DFT results

Within PBEsol, LiBaAs (P-6m2, No. 187) (+2.4% biaxial strain parallel to (0001), zero out-of-plane strain) is found to have a computed VBM–CBM gap of 0.5 eV. Within r2SCAN+rVV10, YTaO4 (I-4m2, No. 119) is found to have a computed VBM–CBM gap of 3.0 eV. In experiments on YTaO4 (phase not stated), the optical gap is 5.0 eV (luminescence excitation spectrum). Within PBE, BaSnN3 (Imma, No. 74) (at the lattice parameters of BaSnO3) is found to have a computed VBM–CBM gap of 0.0 eV. Within SCAN, SnGe2Si5 (P3m1, No. 156) (at 6 GPa) is found to have a computed VBM–CBM gap of 0.0 eV. Within GW (G0W0@PBE), SnSi3C4 (P-43m, No. 215) ((111) in-plane biaxial strain of -1%) is found to have a computed VBM–CBM gap of 2.4 eV. Y2GaIn2As (Amm2, No. 38) (at 1 GPa) was studied in LAK, where its computed VBM–CBM gap equals 0.0 eV. ZnO (P4/mmm, No. 123) (-3% biaxial strain parallel to (001), zero out-of-plane strain) was studied in LDA, where its computed VBM–CBM gap equals 0.0 eV. As measured, unstrained ZnO (hexagonal) has a band gap of 3.44 eV (direct, at low temperature). Within GFN1-xTB (tight binding), a 2D form of PtS2 (biaxial strain ε∥ = +4.8%) is found to have a computed VBM–CBM gap of 1.1 eV. C (Fmmm) (+1% uniaxial strain along [100]) was studied in HSE06, where its computed VBM–CBM gap equals 0.0 eV. Measurements on unstrained C (diamond, Fd-3m) find a band gap of 5.5 eV. Within HSE06@PBE, Ru4GeSi3 (R3, No. 146) (-1.5% axial strain in the [0001] direction) (remark: doubtful: the step to a band edge, which was taken from another method's bands, may not hold here) is found to have a computed VBM–CBM gap of 0.3 eV. TaSi3C4 (P3m1) (+1.6% uniaxial strain along [0001], other dimensions held) was studied in r²SCAN, where its computed VBM–CBM gap equals 0.0 eV. Within HSE06@PBE, MgZn2Se3 (P3m1, No. 156) (at the lattice parameters of MgZn2S3) is found to have a computed VBM–CBM gap of 3.3 eV. Li3Pt (Fm-3m) was studied in PBEsol, where its computed VBM–CBM gap equals 0.0 eV. Within GLLB-SC, Ta2O5 (Cmmm) (+2% biaxial strain in the (100) plane, other dimensions held) is found to have a computed VBM–CBM gap of 4.4 eV. Measurements on unstrained Ta2O5 (phase not stated) find a band gap of 4.0 eV. Within PBEsol, Zr5SnN6 (C2/m) (on the lattice of Ti5SnN6) is found to have a computed VBM–CBM gap of 0.0 eV. wurtzite GaP (P63mc, No. 186) (+1.5% biaxial strain parallel to (0001), zero out-of-plane strain) was studied in GW (G0W0@PBE), where its computed VBM–CBM gap equals 1.9 eV. In experiments on GaP (P63mc), the band gap is 2.19 eV (nanostructure, film, 10 K, photoluminescence excitation). NbCr2Si6 (C222) (-2% biaxial strain in the (001) plane) was studied in LDA, where its computed VBM–CBM gap equals 0.0 eV. Within PBE+D3, Ga2PBi (R3m) (-1% uniaxial strain along [0001]) is found to have a computed VBM–CBM gap of 0.0 eV. Within PBE, matlockite-type SrFCl is found to have a computed VBM–CBM gap of 5.9 eV. Within HSE06@PBE, Zn2SnGeO6 (R3) (at 16 GPa) is found to have a computed VBM–CBM gap of 4.0 eV. ZrSi2-type HfSi2 was studied in WC, where its computed VBM–CBM gap equals 0.0 eV. In experiments on HfSi2 (Cmcm), the band gap is 0 eV (metallic, no gap). Within PBE+D3(BJ), Sn2NbSe3Te3 (P3m1, No. 156) (at the lattice parameters of Sn2VSe3Te3) is found to have a computed VBM–CBM gap of 0.0 eV. Within PBEsol, white tin (Sn) (-0.8% axial strain in the [110] direction) is found to have a computed VBM–CBM gap of 0.0 eV. Measurements on unstrained Sn (I41/amd) find a band gap of 0 eV (a metal, no gap). Within HSE03, MoSeTe (P-6m2) (-2.4% biaxial strain in the (0001) plane) is found to have a computed VBM–CBM gap of 0.6 eV.